First-principles data

BrI$_2$K$_3$ (P$\bar{3}$m1) was studied in HSE06, where its ΔE$_f$ equals -1.76 eV/atom.
Ru4CuAl5 (P4/mmm) was studied in MS-PBEl (remark: doubtful: it includes the strain energy of another functional's geometry), where its ΔE$_f$ equals -0.66 eV/atom.
Au$_2$CdGeTe$_4$ (I$\bar{4}$2m) was studied in OFR2, where its ΔE$_f$ equals -0.11 eV/atom.
Be$_5$STe$_4$ (R3m) was studied in MS1 (remark: doubtful: it includes the strain energy of another functional's geometry), where its ΔE$_f$ equals -0.54 eV/atom.
AsBa (P$\bar{6}$m2) was studied in PET-OMAD-S (machine-learned potential), where its ΔE$_f$ equals -1.01 eV/atom.
Within SevenNet-l3i5 (machine-learned potential), Co$_2$MnPt (P4/mmm) is found to have a ΔE$_f$ of -0.11 eV/atom.
Within r²SCAN, AsInTeZn (R3m) is found to have a ΔE$_f$ of -0.47 eV/atom.
Within r²SCAN, Ge$_3$SiSn$_2$ (P3m1) is found to have a ΔE$_f$ of 0.09 eV/atom.
K$_2$SSe$_3$Tl$_2$ (Fmm2) was studied in PET-OMAD-S (machine-learned potential), where its ΔE$_f$ equals -0.63 eV/atom.
AlNi$_3$Ti$_2$ (P4/mmm) was studied in PBEsol, where its ΔE$_f$ equals -0.48 eV/atom.
CuNiSrZn$_2$ (Cmcm) was studied in HSE06, where its ΔE$_f$ equals -0.11 eV/atom.
La2AsSe (P4/mmm) was studied in HSE06 (remark: doubtful: it includes the strain energy of another functional's geometry), where its ΔE$_f$ equals -2.08 eV/atom.
tin dioxide (Pmn2$_1$) was studied in PBEsol, where its ΔE$_f$ equals -1.60 eV/atom. Measurements on SnO2 (tetragonal, P42/mnm) find a formation enthalpy of -577.63 kJ/mol (298 K).
Within PBEsol, SrRu2BGe2 (P4/mmm) is found to have a ΔE$_f$ of -0.46 eV/atom.
Within PBEsol, Cu$_2$HgIn$_2$S$_4$Se (Cm) is found to have a ΔE$_f$ of -0.43 eV/atom.
Within PET-OMat-S (machine-learned potential), AuCuLu$_2$ (Fm$\bar{3}$m) is found to have a ΔE$_f$ of -0.60 eV/atom.
Within PBEsol, AuInNi (Imma) is found to have a ΔE$_f$ of -0.14 eV/atom.
Cu$_3$Pt (R$\bar{3}$m) was studied in vdW-DF-C09 (remark: doubtful: it includes the strain energy of another functional's geometry), where its ΔE$_f$ equals -0.04 eV/atom. In the lab, Cu3Pt (Pm-3m) shows a formation enthalpy of -43.2 kJ/mol.
Within MS2, AlMoTi$_2$ (P4/mmm) is found to have a ΔE$_f$ of -0.34 eV/atom.
Within LAK, W2ReS5Te (Cm) (remark: doubtful: it includes the strain energy of another functional's geometry) is found to have a ΔE$_f$ of -0.55 eV/atom.
HfMo$_3$Nb$_2$ (Cmmm) was studied in HSE06, where its ΔE$_f$ equals -0.03 eV/atom.
Within MACE-MPA-0 (machine-learned potential), Al$_2$C$_4$Ti$_5$V (P$\bar{3}$m1) is found to have a ΔE$_f$ of -0.76 eV/atom.
InSnTe (R$\bar{3}$m) was studied in HSE06 (remark: doubtful: it includes the strain energy of another functional's geometry), where its ΔE$_f$ equals -0.29 eV/atom.
AgSc$_5$Se$_8$ (F$\bar{4}$3m) was studied in rev-vdW-DF2, where its ΔE$_f$ equals -1.52 eV/atom.